Simulation summary

| Compound | Symmetry | System | Method | Remark | Result | measured |
|---|---|---|---|---|---|---|
| Ba$_{24}$IrB$_{8}$O$_{24}$P$_{7}$(01$\bar{1}$2) surface | P$\bar{3}$m1 | - | r2SCAN meta-GGA | - | surface formation energy 0.70 J/m² | - |
| Sc$_{2}$CBi | R$\bar{3}$m | - | r2SCAN meta-GGA | - | V/N 18.9 Å^3/atom | - |
| LiGeIrO$_{4}$(100) surface | P4$_{1}$22 | - | r2SCAN meta-GGA | - | E$_{vac}$ − E$_{VBM}$ 5.81 eV | - |
| Be$_{3}$SeS$_{2}$ | Cmc2$_{1}$ | - | r²SCAN, on the structure from HSE06 | - | ion-clamped dielectric constant from the r2SCAN meta-GGA 5.17 | - |
| calcium strontium orthosilicate | P2$_{1}$/c | - | r²SCAN+rVV10 | - | shear modulus G 45 GPa; elastic modulus (E) 117 GPa | - |
| triclinic Y7HfGeW7O32 | P1 | - | r²SCAN+U | the magnetic order is undecided | maximum local magnetic moment 0.44 μB; magnetisation μ$_{0M}$ 0.14 T; energy gain of the FM state over the most stable alternative spin configuration -0.5 meV per magnetic atom | - |
| Si$_{2}$CN$_{4}$ | Aea2 | - | r2SCAN meta-GGA | - | crystallographic density D$_{x}$ 2.23 g cm⁻³; energy above the lowest-energy combination of other phases 85 meV/atom; energy of cohesion 5.93 eV atom⁻¹ | - |
| ReHg$_{8}$Mg$_{7}$Se$_{8}$S$_{8}$ | R3m | - | r²SCAN+rVV10 | - | maximum local magnetic moment 2.70 μB; magnetisation μ$_{0M}$ 0.00 T; energy gain of the FM state over the most stable alternative spin configuration -16 meV per magnetic atom | - |
| Ga$_{2}$Zr$_{9}$C$_{6}$ | C2/m | - | r2SCAN meta-GGA | - | bulk modulus K 126 GPa | - |
| Rh$_{2}$Sc$_{4}$Sr$_{3}$Ba$_{2}$Si$_{2}$O$_{10}$ | I4/mmm | - | GGA-PBEsol | - | shear modulus G 59 GPa; elastic modulus (E) 149 GPa | - |
| Te7O6F30 | P-1 | - | G₀W₀@r²SCAN (with r²SCAN's spin-orbit coupling added) | - | computed minimum direct band gap (G0W0+SOC) 6.49 eV; computed energy of the minimum direct gap above E$_{g}$ in G₀W₀ with SO coupling 0.01 eV | - |
| Hf$_{7}$Ca$_{3}$C$_{7}$O$_{3}$ | P4/mmm | - | r2SCAN meta-GGA | - | net magnetization 0.00 μB/atom | - |
| LiReO4 | I41/acd | - | r2SCAN meta-GGA | - | V/N 14.1 Å^3/atom | LiReO4 (P-1): volume 14.47 Å³/atom (diffraction) |
| V$_{3}$CeCa$_{3}$NaO$_{13}$ | P1 | - | r²SCAN+U | - | crystallographic density D$_{x}$ 3.79 g cm⁻³; energy above the lowest-energy combination of other phases 23 meV/atom | - |
| PaOF$_{3}$ | R$\bar{3}$c | - | r²SCAN+rVV10 | - | V/N 12.4 Å^3/atom | - |
| MoWO$_{6}$ | P2$_{1}$/c | - | HSE06 hybrid DFT | - | computed minimum direct band gap 3.06 eV; bandgap calculated with spin–orbit coupling (SOC) 3.05 eV | - |
| Ta$_{2}$Co$_{3}$Te$_{10}$(201) surface | C2/m | no spin | r²SCAN+rVV10 | - | surface formation energy 0.31 J/m² | - |
| UAgRbTeS$_{2}$ | Cmcm | - | r²SCAN+rVV10 | - | computed E$_{gap}$ 0.27 eV | - |
| WLaB$_{4}$ | Pbam | - | r²SCAN+rVV10 | - | V/N 11.5 Å^3/atom | - |
| yttrium oxytungstate | C2/c | - | r2SCAN meta-GGA | - | shear modulus G 56 GPa; elastic modulus (E) 146 GPa | - |
| Cd$_{6}$Te$_{5}$S(01$\bar{1}$8) surface | P3m1 | - | r²SCAN+rVV10 | - | surface formation energy 0.37 J/m² | - |
| Pt3AuPb4 | P-3m1 | (11-21) surface | r2SCAN meta-GGA | - | WF 4.26 eV | - |
| Sn$_{2}$KI$_{4}$Br | I4/mcm | - | r2SCAN meta-GGA | - | electronic contribution to the dielectric constant from r2SCAN 5.31 | - |
| B$_{4}$As$_{3}$S$_{4}$ | P$\bar{3}$ | - | r²SCAN+rVV10 | - | net magnetization 0.00 μB/atom | - |